| compound | space group | case | functional | remark | result | lab value |
|---|---|---|---|---|---|---|
| B2 AuLu (110) | No. 221 | 20.0-Å-thick slab | PBE | - | density of states within about 0.2 eV of the Fermi level 0.574 states/eV per atom | - |
| PbCdSeTe | R3m | P substituting for Te, under +3% of biaxial strain in the (0001) plane (on the ordered crystal's own axes), 1 in 7 | PBE | - | computed gap between filled and empty levels 0.000 eV | - |
| CSiTaW | No. 2 | neutral W on the Si site, (001) biaxial strain ε = +1.2% (indexed on the ordered crystal's axes), 24 atoms per cell, elemental reference states | PET-OMAD-S (machine-learned potential) | - | formation energy 1.85 eV | - |
| MoN2V (10-10) | No. 164 | 9.6-Å-thick slab | PBEsol | - | computed band gap 0.00 eV | - |
| ordered In0.5Ga0.5Sb (11-20) | No. 156 | 11.1-Å-thick slab | PBEsol | - | surface energy 0.40 J/m2 | - |
| AlN4Sc2Y (010) | No. 8 | 6.3-Å-thick slab | PBEsol | - | electron affinity 2.12 eV | - |
| Ga2GeSiO7 | Cm | - | PBE+D3(BJ) | - | volume 11.3 Å³/atom | - |
| Bi2Mg2Sr (11-20) | No. 164 | 9.6-Å-thick slab | TPSS | doubtful: it includes the strain energy of another functional's geometry | surface energy 0.53 J/m2 | - |
| NiPdSi2 (010) | No. 31 | 16.0-Å-thick slab | LDA | - | work function 4.97 eV | - |
| ordered NaBr0.75Cl0.25 | No. 221 | Te dopant on a Br site, 16.7% Te-doped | PBEsol | - | net spin moment of the cell 1 μB; largest spin moment on one atom 0.346 μB | - |
| Cd4HgMg2Te8Zn | No. 44 | - | LDA | doubtful: it includes the strain energy of another functional's geometry | energy of mixing from MgCd2ZnTe4 and MgCd2HgTe4 in the Amm2 structure 0.284 meV/atom | - |
| Al2CoPtRu2 (110) | No. 99 | 4.1-Å-thick slab | PET-OMat-S (machine-learned potential) | - | surface energy 1.84 J/m2 | - |
| HfZrNb2O8 | I-42m | - | MACE-MPA-0 (machine-learned potential) | - | volume 11.2 Å³/atom | - |
| ordered GaSe0.5S0.5 | No. 160 | sheet, 3-layer | HSE06@PBE | doubtful | ionization potential 5.50 eV | - |
| FePdAs2Se2 | P21 | (100) surface, 17.5 Å film | PBEsol | doubtful | surface energy 1.04 J/m2 | - |
| MnTe2 | No. 205 | - | PBE | - | formation energy -0.13 eV/atom | formation enthalpy -125 kJ/mol (at 298 K, from electromotive forces at 300–450 K) |
| NiAs-type BiNi (11-20) | No. 194 | 8.2-Å-thick slab | WC | doubtful: it includes the strain energy of another functional's geometry | surface energy 0.91 J/m2 | - |
| Pb2TeSe | - | sheet | PBEsol | - | mean distance to the nearest neighbour 2.895 Å; height between the outermost atoms 3.517 Å; lattice constant a 6.275 Å; lattice constant b 6.298 Å; mean distance from Se to its 5 nearest neighbours 3.072 Å; mean distance from Te to its 5 nearest neighbours 3.144 Å | - |
| NaCl-type BrTl (110) | - | 18.6-Å-thick slab | PW91 | - | electron affinity 2.99 eV | - |
| VO | R-3m | Ti substituting for V, 1 in 16 | PBE | - | substitution energy -0.80 eV | - |
| GaInSSe | No. 160 | sheet, 2-layer | PBE+D3 | doubtful | electron affinity 5.00 eV | - |
| GeSi2 | No. 164 | neutral F interstitial, silicon-rich, 24 atoms/cell | WC | doubtful: it includes the strain energy of another functional's geometry | formation energy -1.67 eV | - |
| NaCd | Pmmn | (010) surface, 5.2 Å film | LDA | doubtful | density of states within about 0.2 eV of the Fermi level 0.444 states/eV per atom | - |
| TiNbCN | P-6m2 | Mn substituting for Ti (next to 5 N), 11.1% Mn | HSE06 | - | net spin moment of the cell 3.126 μB; largest spin moment on one atom 3.803 μB | - |
| InBNP | P3m1 | (11-20) surface, 6.8 Å film | PBE | - | surface energy 0.59 J/m2 | - |
| O2TeY2 | No. 139 | - | PBE | - | lattice constant a 3.937 Å; lattice constant c 12.51 Å; density 5.777 g/cm³; mean distance to the nearest neighbour 2.489 Å; mean distance from Te to its 22 nearest neighbours 3.699 Å | - |
| Bi2S2Se | No. 6 | sheet, 2-layer | PBE+D3(BJ) | - | mean distance to the nearest neighbour 2.794 Å; height between the outermost atoms 16.28 Å; mean spacing of the layers 9.341 Å | - |
| HfO2 | P42/nmc | (100) surface, 9.0 Å film | PBE | - | computed band gap 3.08 eV | bulk HfO2 (phase not stated): band gap 6.0 eV |
| Li15Si4 | No. 220 | As dopant on a Si site, sublattice concentration 1/8 | WC | doubtful | density of states within about 0.4 eV of the Fermi level 0.186 states/eV per atom | - |
| RuCoNiPt2Al5 | Amm2 | - | PET-OMat-S (machine-learned potential) | - | shear modulus (Hill average) 65.42 GPa; Young's modulus (Hill average) 174.7 GPa; highest zone-centre vibration of the computed cell 354.6 cm⁻¹; energy of mixing from RuCoNi3Al5 and RuCoPt3Al5 in the Amm2 structure -1.202 meV/atom; Poisson's ratio (Hill average) 0.336; longitudinal speed of sound in a polycrystal 5.345 km/s | - |
| AgBiP2S6 | - | sheet | PBE | - | computed widest gap near the Fermi level 2.063 eV; computed gap between filled and empty levels 2.063 eV | - |
| ordered InP0.5As0.5 (11-20) | No. 160 | 8.6-Å-thick slab | r2SCAN | - | electron affinity 4.01 eV | - |